Calculated properties

At the PBE level, Zr on the Nb site in Li2TaNbO6 (R3) (1-in-4 replacement) shows a lattice constant a of 5.206 Å, a lattice constant c of 14.05 Å, a mean distance from the doped site to its 6 nearest neighbours of 2.098 Å and a change in volume per atom of 1.341 %.
According to PBEsol, KI (Pm-3m) has a lattice constant a of 4.227 Å.
According to PBEsol, Sr on the K site in KMgP (P4/nmm) (1-in-8 replacement) has a lattice constant a of 4.414 Å, a lattice constant c of 7.504 Å, a mean distance from the doped site to its 13 nearest neighbours of 3.505 Å and a change in volume per atom of -0.284 %.
According to PBE, Fe on the Pt site (next to 6 Te) in PtSeTe (P-3m1) (1-in-8 replacement) has a lattice constant a of 3.911 Å, a lattice constant c of 10.57 Å, a mean distance from the doped site to its 6 nearest neighbours of 2.564 Å and a change in volume per atom of -0.995 %.
At the r2SCAN level, Ti2MoSi6 (C222) shows a lattice constant a of 4.684 Å, a lattice constant b of 8.121 Å, a lattice constant c of 6.485 Å, a density of 4.850 g/cm³, a mean distance to the nearest neighbour of 2.536 Å and a shortest distance between two atoms of 2.524 Å.
According to PBEsol, Co on the Fe site in Sc2BiFeO6 (R3) (1-in-4 replacement) has a lattice constant a of 5.425 Å, a lattice constant c of 14.19 Å, a mean distance from the doped site to its 6 nearest neighbours of 2.050 Å and a change in volume per atom of -0.279 %.
According to PBE+D3(BJ), In8Te2Se3S3 (P3m1) has a lattice constant a of 4.050 Å and a lattice constant c of 33.00 Å.
At the PBEsol level, Al on the Hg site in HgZnSe2 (R3m) (biaxially strained by -1% in the (0001) plane ({111} in cubic notation), substituted fraction 1/7) shows a lattice constant a of 4.108 Å, a lattice constant c of 20.64 Å, a mean distance from the doped site to its 4 nearest neighbours of 2.411 Å and a change in volume per atom of -0.406 %.
At the r2SCAN level, Si7C6Ge (Cm) shows a lattice constant a of 10.61 Å, a lattice constant b of 3.146 Å, a lattice constant c of 9.668 Å and a β of the conventional cell of 95.80 °.
Measurements on Na2LiGaAs2 (Cmce) find a = 12.051, b = 14.034, c = 5.908 Å (diffraction, on the paper's own axes). According to PBE, Na2LiGaAs2 (Cmce) has a lattice constant a of 12.19 Å, a lattice constant b of 14.19 Å, a lattice constant c of 5.915 Å, a density of 3.538 g/cm³, a mean distance to the nearest neighbour of 2.745 Å and a shortest distance between two atoms of 2.558 Å.
According to PBE+D3(BJ), MoVS2Te2 (P3m1) has a lattice constant a of 3.329 Å and a lattice constant c of 12.75 Å.
According to PBE, ZnSnO3 (C2/m) has a lattice constant a of 11.42 Å, a lattice constant b of 3.256 Å, a lattice constant c of 8.430 Å and a β of the conventional cell of 114.7 °.
At the PBE+D3(BJ) level, As on the Se site (site 2 of 3) in Ti2SSe3 (P3m1) (1-in-12 replacement) shows a lattice constant a of 3.441 Å, a lattice constant c of 11.50 Å, a mean distance from the doped site to its 3 nearest neighbours of 2.555 Å and a change in volume per atom of -1.085 %.
In experiments on Mn2RuSi (F-43m), a = 5.826 Å. According to PBE, inverse Heusler Mn2RuSi (remark: doubtful) has a lattice constant a of 5.783 Å.
At the PBE level, In2AlP3 (P3m1) shows a lattice constant a of 4.106 Å and a lattice constant c of 10.07 Å.
At the PBEsol level, Zn substituting for In in Ti2InN (P63/mmc) (25% Zn) shows a lattice constant a of 3.040 Å, a lattice constant c of 13.69 Å, a mean distance from the doped site to its 12 nearest neighbours of 2.912 Å and a change in volume per atom of -2.271 %.
At the PBEsol level, Al4GaN5 (R3m) shows a lattice constant a of 3.113 Å and a lattice constant c of 38.12 Å.
According to r2SCAN, Ta substituting for Th in ThGeO4 (I41/amd) (1 in 6) has a lattice constant a of 7.191 Å, a lattice constant c of 6.469 Å, a mean distance from the doped site to its 8 nearest neighbours of 2.242 Å and a change in volume per atom of -3.160 %.
According to PBE, Nb4FeSi (P4/mcc) has a lattice constant a of 6.165 Å and a lattice constant c of 5.090 Å.
According to PBE+D3(BJ), Bi on the Mo site in MoVS2Se2 (P3m1) (1-in-4 replacement) has a lattice constant a of 3.336 Å, a lattice constant c of 11.79 Å, a mean distance from the doped site to its 6 nearest neighbours of 2.690 Å and a change in volume per atom of 4.612 %.
According to PBE, InGaBi2 (P3m1) has a lattice constant a of 4.685 Å, a lattice constant c of 7.724 Å, a density of 6.813 g/cm³, a mean distance to the nearest neighbour of 2.840 Å and a shortest distance between two atoms of 2.802 Å.
According to PBEsol, Ga5PAs4 (Cm) has a lattice constant a of 6.879 Å, a lattice constant b of 3.971 Å and a lattice constant c of 16.37 Å.
At the PBE level, GaAlNAs (R3m) shows a lattice constant a of 3.546 Å and a lattice constant c of 18.26 Å.
According to r2SCAN, Ta2NbP3 (C2) has a lattice constant a of 3.320 Å, a lattice constant b of 17.27 Å and a lattice constant c of 3.319 Å.
At the PBE level, Sb on the Mo site (site 2 of 2) in MoN (P6_3/mmc) (1-in-16 replacement) shows a lattice constant a of 2.875 Å, a lattice constant c of 11.61 Å, a mean distance from the doped site to its 6 nearest neighbours of 2.402 Å and a change in volume per atom of 2.836 %.
According to PBE, Ge3Si3N8 (P-6) has a lattice constant a of 7.916 Å and a lattice constant c of 3.026 Å.
According to PBEsol, GeSiO4 (I4_1md) has a lattice constant a of 6.117 Å, a lattice constant c of 5.591 Å, a density of 5.230 g/cm³, a mean distance to the nearest neighbour of 1.796 Å and a shortest distance between two atoms of 1.773 Å.
At the PBEsol level, C on the P site (site 2 of 2) in In5P2As3 (Cm) (1-in-6 replacement) shows a lattice constant a of 7.260 Å, a lattice constant b of 4.192 Å, a lattice constant c of 17.32 Å, a mean distance from the doped site to its 4 nearest neighbours of 2.223 Å and a change in volume per atom of -3.349 %.
In the lab, TaSiAs (P4/nmm) shows a = 3.499, c = 7.857 Å (tetragonal). According to PBEsol, TaSiAs (P4/nmm) has a lattice constant a of 3.482 Å, a lattice constant c of 7.858 Å, a density of 9.901 g/cm³, a mean distance to the nearest neighbour of 2.598 Å and a shortest distance between two atoms of 2.462 Å.
At the PBEsol level, FePtNi4 (P3m1) shows a lattice constant a of 2.561 Å and a lattice constant c of 12.24 Å.
According to PBEsol, substitutional S in Se (P3_121) (1-in-27 replacement) has a lattice constant a of 4.029 Å, a lattice constant c of 5.106 Å, a mean distance from the doped site to its 2 nearest neighbours of 2.281 Å and a change in volume per atom of -0.155 %.
According to PBEsol, PbMoO4 (C2/c) has a lattice constant a of 7.678 Å, a lattice constant b of 11.96 Å and a lattice constant c of 5.429 Å.